Calculated properties

At the SCAN level, rock-salt ZrN in Fm3̄m, No. 225 shows a bulk modulus B0 of 266 GPa. In the lab, ZrN (Fm-3m) shows a bulk modulus of 216 GPa (single crystal, from measured single-crystal elastic constants).
At the GGA-PBEsol level, Ce₂ZrSe₆ in P3̄m1, No. 164 shows a bulk modulus B0 of 72 GPa.
At the PET-OMAD-S+D3(BJ) (machine-learned potential) level, InBNP in P3m1, No. 156 (pressure: 5 GPa) shows a bulk modulus B0 of 163 GPa.
At the PET-OMat-S (machine-learned potential) level, ZnInGaTe₄ in C2, No. 5 shows a bulk modulus B0 of 27 GPa.
According to GGA-PBEsol, AlGa3P3N in R3m has a bulk modulus B0 of 100 GPa.
According to r2SCAN meta-GGA, Y₃GaP₄ in Pm3̄m, No. 221 (in the unit cell of Y₃InP₄) has a bulk modulus B0 of 77 GPa.
At the PET-OMAD-S (machine-learned potential) level, KSb₂ in Fd3̄m, No. 227 shows a bulk modulus B0 of 36 GPa.
At the GGA-PBEsol level, B₄AsPN₂ in P4̄2m, No. 111 shows a bulk modulus B0 of 219 GPa.
According to SevenNet-0 (machine-learned potential), WMo₂N₃ in P6₃/mmc, No. 194 has a bulk modulus B0 of 368 GPa.
According to PBE+D3, LiBiO₃ in R3̄, No. 148 has a bulk modulus B0 of 70 GPa.
At the SevenNet-0 (machine-learned potential) level, ordered Sn₀.₅Si₀.₅O₂ in I4̄, No. 82 shows a bulk modulus B0 of 18 GPa.
According to GGA-PBEsol, GeC3O8 in C2 has a bulk modulus B0 of 91 GPa.
According to rVV10, 1T-PtS₂ in P3̄m1, No. 164 has a bulk modulus B0 of 54 GPa.
At the DFT-LDA level, PtTe₂ in P3̄m1, No. 164 shows a bulk modulus B0 of 72 GPa.
According to SevenNet-l3i5+D3(BJ) (machine-learned potential), Zn2SnGeO6 in R3 has a bulk modulus B0 of 187 GPa.
According to GGA-PBE, W2IrPt in Pmm2 has a bulk modulus B0 of 319 GPa.
At the MACE-MPA-0 (machine-learned potential) level, SnSrTi₂O₆ in P4/mmm, No. 123 shows a bulk modulus B0 of 179 GPa.
At the EAM (force field) level, CoAg₂Al in P3m1, No. 156 shows a bulk modulus B0 of 114 GPa.
According to Tersoff (force field), Ge3Si7 in Imm2 has a bulk modulus B0 of 91 GPa.
According to SevenNet-0 (machine-learned potential), Mn₂Co₃Ni₃ in P4mm, No. 99 has a bulk modulus B0 of 106 GPa.
At the r2SCAN meta-GGA level, Al4AsSb3 in P-43m shows a bulk modulus B0 of 60 GPa.
At the GGA-PBEsol level, rock-salt SrTe in Fm3̄m, No. 225 shows a bulk modulus B0 of 36 GPa. Experimentally, SrTe (Fm-3m) has a bulk modulus of 40 GPa.
According to GGA-PBEsol, In₄GaAlP₆ in P3m1, No. 156 has a bulk modulus B0 of 72 GPa.
At the PET-OMAD-S (machine-learned potential) level, HfZr₂C₂N in P3m1, No. 156 shows a bulk modulus B0 of 230 GPa.